When tetragonal Mg2HgSeTe2 in I-4m2, #119 (ε_biax = +3.6% in the (001) plane, all other strains zero) is calculated with PBE (remark: without LO-TO splitting), the ω_max(Γ) is 256 cm⁻¹.
We ran PBE on wurtzite indium phosphide in P6_3mc, #186 (pressure: 1 GPa) (remark: without LO-TO splitting) and found that its ω_max(Γ) is 321 cm⁻¹. Experimentally, InP (zinc blende, F-43m) at ambient pressure has a highest zone-centre phonon of 305 cm⁻¹ (single crystal, 300 K, Raman scattering).
When TiTaRu2 in P4/mmm is calculated with PBE (remark: without LO-TO splitting), the ω_max(Γ) is 258 cm⁻¹.
When K2WAgF6 in Fm-3m is calculated with PET-MAD-S 1.6 (machine-learned potential) (remark: without LO-TO splitting), the ω_max(Γ) is 497 cm⁻¹.
We ran PBE on SnSi3 in P-4m2 (+2.25% uniaxial strain along [110]) (remark: without LO-TO splitting) and found that its ω_max(Γ) is 434 cm⁻¹.
We ran PBEsol on hexagonal magnesium telluride in P6_3mc, #186 (+3% [11-20] uniaxial strain, lateral dimensions fixed) (remark: without LO-TO splitting) and found that its ω_max(Γ) is 267 cm⁻¹.
When tetragonal Pb2TaSnO6 in P4/mmm, #123 is calculated with SevenNet-0 (machine-learned potential) (remark: without LO-TO splitting), the ω_max(Γ) is 617 cm⁻¹.
We ran SevenNet-l3i5 (machine-learned potential) on InGaScAlSe6 in R3 (remark: without LO-TO splitting) and found that its ω_max(Γ) is 257 cm⁻¹.
We ran PBEsol on tetragonal BaCaTi2O6 in P4/mmm, #123 (remark: without LO-TO splitting) and found that its ω_max(Γ) is 772 cm⁻¹.
When tetragonal lanthanum copper oxysulfide in P4/nmm, #129 is calculated with PBEsol (remark: without LO-TO splitting), the ω_max(Γ) is 464 cm⁻¹.
When galena (lead sulfide) (pressure: 6 GPa) is calculated with rSCAN (remark: without LO-TO splitting), the ω_max(Γ) is 121 cm⁻¹. When PbS (Fm-3m) at ambient pressure is measured, the highest zone-centre phonon is 65 cm⁻¹ (at 300 K).
When rock-salt TiC in Fm-3m is calculated with PW91 (remark: without LO-TO splitting), the ω_max(Γ) is 509 cm⁻¹.
We ran PBE on cubic gallium antimonide (ε_biax = +3% in the (001) plane, all other strains zero) (remark: without LO-TO splitting) and found that its ω_max(Γ) is 202 cm⁻¹. Experimentally, GaSb (F-43m) has a highest zone-centre phonon of 226 cm⁻¹ (by Raman scattering, on a bulk sample).
We ran PBEsol on antifluorite lithium sulfide (+2% isotropic strain within the (001) plane) (remark: without LO-TO splitting) and found that its ω_max(Γ) is 389 cm⁻¹. Measurements on unstrained Li2S (Fm-3m) find a highest zone-centre phonon of 373 cm⁻¹ (powder, Raman spectroscopy).
We ran r2SCAN on a 2D sheet of WMoSe4 (remark: without LO-TO splitting) and found that its ω_max(Γ) is 342 cm⁻¹.
When LiFe2ZnAs2 in P4mm (-1% uniaxial strain along [001]) is calculated with MACE-MPA-0 (machine-learned potential) (remark: without LO-TO splitting), the ω_max(Γ) is 400 cm⁻¹.